Simulation summary

Al4CdSSb4 (space group R3m, rhombohedral), temperature: 300
functional: HSE
lattice thermal conductivity in its best direction at 300 K by the Boltzmann equation in HSE06: 14.44 W/(m K)
mean lattice thermal conductivity with one isotope of each element at 300 K by the Boltzmann equation in HSE06: 12.55 W/(m K)
share of the heat-carrying phonons' scattering that is by four-phonon collisions at 300 K by the Boltzmann equation in HSE06: 19.6 %
free path beyond which half of the heat is carried at 300 K by the Boltzmann equation in HSE06: 94.8 nm
lattice thermal conductivity along a at 300 K by the Boltzmann equation in HSE06: 14.44 W/(m K)
lattice thermal conductivity along b at 300 K by the Boltzmann equation in HSE06: 14.44 W/(m K)

LaSe2 (space group P21/c), temperature: 300
functional: HSE
lattice thermal conductivity in its best direction at 300 K by the Boltzmann equation in HSE06: 2.44 W/(m K)
mean lattice thermal conductivity with one isotope of each element at 300 K by the Boltzmann equation in HSE06: 2.36 W/(m K)
share of the heat-carrying phonons' scattering that is by four-phonon collisions at 300 K by the Boltzmann equation in HSE06: 7.8 %
free path beyond which half of the heat is carried at 300 K by the Boltzmann equation in HSE06: 14.5 nm
lattice thermal conductivity along a at 300 K by the Boltzmann equation in HSE06: 2.42 W/(m K)
lattice thermal conductivity along b at 300 K by the Boltzmann equation in HSE06: 2.44 W/(m K)

BCuHg2S4 (space group I-4, tetragonal), temperature: 300
functional: HSE
lattice thermal conductivity in its best direction at 300 K by the Boltzmann equation in HSE06: 1.12 W/(m K)
mean lattice thermal conductivity with one isotope of each element at 300 K by the Boltzmann equation in HSE06: 1.06 W/(m K)
share of the heat-carrying phonons' scattering that is by four-phonon collisions at 300 K by the Boltzmann equation in HSE06: 26.0 %
free path beyond which half of the heat is carried at 300 K by the Boltzmann equation in HSE06: 38.0 nm
lattice thermal conductivity along a at 300 K by the Boltzmann equation in HSE06: 1.12 W/(m K)
lattice thermal conductivity along b at 300 K by the Boltzmann equation in HSE06: 1.12 W/(m K)

Ba2O5Sc2 (space group Pbam, orthorhombic), temperature: 300
functional: HSE
lattice thermal conductivity in its best direction at 300 K by the Boltzmann equation in HSE06: 4.27 W/(m K)
mean lattice thermal conductivity with one isotope of each element at 300 K by the Boltzmann equation in HSE06: 3.76 W/(m K)
share of the heat-carrying phonons' scattering that is by four-phonon collisions at 300 K by the Boltzmann equation in HSE06: 6.2 %
free path beyond which half of the heat is carried at 300 K by the Boltzmann equation in HSE06: 21.1 nm
lattice thermal conductivity along a at 300 K by the Boltzmann equation in HSE06: 4.27 W/(m K)
lattice thermal conductivity along b at 300 K by the Boltzmann equation in HSE06: 3.44 W/(m K)

BeHgTe2 (space group I-42d, tetragonal)
functional: HSE
lattice thermal conductivity in its best direction at 300 K by the Boltzmann equation in HSE06: 2.38 W/(m K)

Ruddlesden-Popper strontium orthotitanate (space group I4/mmm, tetragonal), temperature: 300
functional: HSE
lattice thermal conductivity in its best direction at 300 K by the Boltzmann equation in HSE06: 6.25 W/(m K)
mean lattice thermal conductivity with one isotope of each element at 300 K by the Boltzmann equation in HSE06: 5.74 W/(m K)
share of the heat-carrying phonons' scattering that is by four-phonon collisions at 300 K by the Boltzmann equation in HSE06: 11.6 %
free path beyond which half of the heat is carried at 300 K by the Boltzmann equation in HSE06: 8.0 nm
lattice thermal conductivity along a at 300 K by the Boltzmann equation in HSE06: 6.25 W/(m K)
lattice thermal conductivity along b at 300 K by the Boltzmann equation in HSE06: 6.25 W/(m K)
expt.: Sr2TiO4 (I4/mmm): thermal conductivity 2.9 W/(m K) (film, 200 nm, along c, 295 K, time-domain thermoreflectance)

GaGeO3 (space group P-31m)
functional: HSE
lattice thermal conductivity in its best direction at 300 K by the Boltzmann equation in HSE06: 28.73 W/(m K)

CaGa4O7 (space group C2/c, monoclinic)
functional: HSE
lattice thermal conductivity in its best direction at 300 K by the Boltzmann equation in HSE06: 11.00 W/(m K)

AsCdGeP (space group I212121, orthorhombic)
functional: HSE
lattice thermal conductivity in its best direction at 300 K by the Boltzmann equation in HSE06: 9.75 W/(m K)

ordered Mg0.8Cd0.2S (space group R3m, rhombohedral)
functional: HSE
lattice thermal conductivity in its best direction at 300 K by the Boltzmann equation in HSE06: 19.14 W/(m K)

cubic sodium molybdate
functional: HSE
lattice thermal conductivity in its best direction at 300 K by the Boltzmann equation in HSE06: 1.99 W/(m K)

BCa2N (space group P21/c, monoclinic), temperature: 300
functional: HSE
remark: without scattering by electrons; metallic, and in good metals electrons carry most of the heat; the lattice part leaves out scattering by electrons, so may be too high
lattice thermal conductivity in its best direction at 300 K by the Boltzmann equation in HSE06: 8.91 W/(m K)
mean lattice thermal conductivity with one isotope of each element at 300 K by the Boltzmann equation in HSE06: 6.00 W/(m K)
lattice thermal conductivity along a at 300 K by the Boltzmann equation in HSE06: 4.16 W/(m K)
lattice thermal conductivity along b at 300 K by the Boltzmann equation in HSE06: 4.67 W/(m K)
lattice thermal conductivity along c at 300 K by the Boltzmann equation in HSE06: 8.91 W/(m K)

aluminum vanadate (space group P-1, triclinic), temperature: 300
functional: HSE
lattice thermal conductivity in its best direction at 300 K by the Boltzmann equation in HSE06: 9.69 W/(m K)
mean lattice thermal conductivity with one isotope of each element at 300 K by the Boltzmann equation in HSE06: 8.43 W/(m K)
share of the heat-carrying phonons' scattering that is by four-phonon collisions at 300 K by the Boltzmann equation in HSE06: 6.2 %
free path beyond which half of the heat is carried at 300 K by the Boltzmann equation in HSE06: 68.6 nm
lattice thermal conductivity along a at 300 K by the Boltzmann equation in HSE06: 9.26 W/(m K)
lattice thermal conductivity along b at 300 K by the Boltzmann equation in HSE06: 8.50 W/(m K)

Sr3Sn2O7 (space group Cmc21), temperature: 300
functional: HSE
lattice thermal conductivity in its best direction at 300 K by the Boltzmann equation in HSE06: 2.96 W/(m K)
mean lattice thermal conductivity with one isotope of each element at 300 K by the Boltzmann equation in HSE06: 2.67 W/(m K)
share of the heat-carrying phonons' scattering that is by four-phonon collisions at 300 K by the Boltzmann equation in HSE06: 12.0 %
free path beyond which half of the heat is carried at 300 K by the Boltzmann equation in HSE06: 30.8 nm
lattice thermal conductivity along a at 300 K by the Boltzmann equation in HSE06: 2.31 W/(m K)
lattice thermal conductivity along b at 300 K by the Boltzmann equation in HSE06: 2.74 W/(m K)

HfLi2O6W (space group R3, rhombohedral)
functional: HSE
lattice thermal conductivity in its best direction at 300 K by the Boltzmann equation in HSE06: 4.97 W/(m K)

CaHgO2 (space group R-3m, rhombohedral)
functional: HSE
lattice thermal conductivity in its best direction at 300 K by the Boltzmann equation in HSE06: 18.49 W/(m K)